Simulation summary

[r2SCAN meta-GGA] Mn2Cd2SSe3 (R3m) (remark: not the ground state): calculated energy gap = 0.00 eV
[HSE06 hybrid DFT] Mo3Rh5 (Amm2, No. 38): calculated energy gap = 0.00 eV
[HSE06 hybrid DFT] CoInSi (P21/m, No. 11), +3% biaxial strain in the (010) plane: calculated energy gap = 0.00 eV
[HSE06 hybrid DFT] GeNaSb (P63mc, No. 186), +2% biaxial strain in the (0001) plane, other dimensions held: calculated energy gap = 0.32 eV
[GLLB-SC] Ba3In2As3P (C2), at 3 GPa: calculated energy gap = 1.98 eV
[DFT-LDA] CuNi2Ta (P4/mmm, No. 123): calculated energy gap = 0.00 eV
[HSE06 hybrid DFT] Ti3C2Ge (P63/mmc), +1.6% biaxial strain in the (0001) plane, other dimensions held: calculated energy gap = 0.00 eV; vs experiment: unstrained Ti3C2Ge (MAX phase, P63/mmc): band gap = 0 eV (a metal, no gap)
[SCAN] Cu3PSe4 (I-42m): calculated energy gap = 0.26 eV; vs experiment: Cu3PSe4 (Pmn21): band gap = 1.35 eV (optical band gap)
[HSE06 hybrid DFT] N4Nb3Zr3 (R32, No. 155): calculated energy gap = 0.00 eV
[r2SCAN meta-GGA] NTi2 (P-3m1, No. 164), +1.2% shear strain between [11-20] and [1-100]: calculated energy gap = 0.00 eV
[HSE06 hybrid DFT] N4Ta3W (P-6m2, No. 187): calculated energy gap = 0.00 eV
[r2SCAN-L] AlInO6W (P312, No. 149): calculated energy gap = 2.35 eV
[DD-r2SCANH] wolframite-type MgMoO4: calculated energy gap = 4.73 eV; vs experiment: MgMoO4 (C2/m): band gap = 4.97 eV (single crystal, optical absorption edge)
[DFT-LDA] CsH2P (Cm, No. 8): calculated energy gap = 1.75 eV
[DFT-LDA] GaN2Y (P-4m2, No. 115), +0.5% uniaxial strain along [100]: calculated energy gap = 0.41 eV
[HSE06 hybrid DFT] zinc-blende Si0.5Ge0.5 (F-43m, No. 216), +0.75% uniaxial strain along [110]: calculated energy gap = 1.03 eV; vs experiment: Si0.5Ge0.5 (alloy, amorphous): optical gap = 1.43 eV (film, hydrogenated a-Si,Ge:H, about 50 at.% Ge, magnetron sputtered, Tauc plot)